PBE gives HfO4V (P21) (AFM stacking of FM (010) layers) a magnetic moment per atom of 0.0 Bohr magnetons per atom.

PBEsol gives AgSeTe2 (I4/mmm) (-4.5% uniaxial deformation along [001]) an average Fermi velocity of 7.270 10⁵ m/s and a tension-positive uniaxial stress of -4.303 GPa.

LDA gives SiGe (P-6m2) (+0.8% biaxial strain in the (10-10) plane) an atomic volume of 21 Å3/atom.

LDA (VWN) predicts that BiDyPt (F-43m) (+1% (001) biaxial strain) (remark: doubtful: the cells may be in different spin or electronic states, so their differences needn't come from the stated change) has a DOS within ~0.2 eV of EF of 5.356 states/eV per atom, an average Fermi velocity of 0.311 10⁵ m/s, a spin polarisation of the electronic states near the Fermi level of -96.14 % and a max. atomic spin moment ms of 4.752 μ_B.

rev-vdW-DF2 gives MoS2Te2Ti (P3m1) an enthalpy of formation of -0.8 eV atom⁻¹.

PBE gives pyrochlore La2O7Ti2 (-1% (001) biaxial strain) a calculated E_gap of 2.8 eV. Experimentally, unstrained La2O7Ti2 (monoclinic perovskite, P21) has a band gap of 3.8 eV.

PBE predicts that cubic O3SrTi (Pm-3m) (-1.6% (001) biaxial strain) (remark: without LO-TO splitting) has a highest optical phonon frequency at Γ of 544 1/cm. As measured, unstrained O3SrTi (cubic perovskite, Pm-3m) has a highest zone-centre phonon of 546 cm⁻¹ (earlier experimental reports).

PBEsol predicts that Nb2O10TaV (P4mm) has an atomic volume of 18 Å3/atom.